Calculated properties

We ran PET-OMAD-S (machine-learned potential) on Cd2LiRu in No. 225 and found that its cell volume per atom is 16 Å³/atom.

We ran PET-OMAD-S (machine-learned potential) on MgAgAuSn in F-43m and found that its cell volume per atom is 19 Å³/atom.

We ran optB88-vdW on AlCu in No. 221 and found that its cell volume per atom is 14 Å³/atom. In the lab, AlCu (C2/m) shows a volume of 14.03 Å³/atom (diffraction).

We ran DFT (PBE) on Cu2O4PbTi in No. 119 and found that its cell volume per atom is 13 Å³/atom.

We ran CHGNet 0.3.0+D3(BJ) (machine-learned potential) on AlAsBN in No. 187 (P = 0.5 GPa) (remark: doubtful: it relaxed to a cell whose proportions differ from the given one's by over 8%) and found that its cell volume per atom is 17 Å³/atom.

We ran r2SCAN meta-GGA on C2Hf3Sn in No. 164 and found that its cell volume per atom is 18 Å³/atom.

We ran DFT (PBEsol) on Hf8C3N3 in C2/m (C2/m order with 67% unlike pairs) and found that its cell volume per atom is 13 Å³/atom.

We ran MACE-MPA-0 (machine-learned potential) on PtH (platinum monohydride) in No. 225 and found that its cell volume per atom is 9 Å³/atom.

When AlP3Sc2 in No. 187 is calculated with DFT (PBE), the cell volume per atom is 18 Å³/atom.

We ran DFT-LDA on CuH3K in No. 221 and found that its cell volume per atom is 9 Å³/atom.

When defect chalcopyrite zinc selenogallate is calculated with DFT (PBEsol), the cell volume per atom is 24 Å³/atom.

We ran PET-OMat-S (machine-learned potential) on tetragonal Ruddlesden-Popper Hf2O7Sr3 in No. 139 (P = 4.5 GPa) and found that its cell volume per atom is 14 Å³/atom.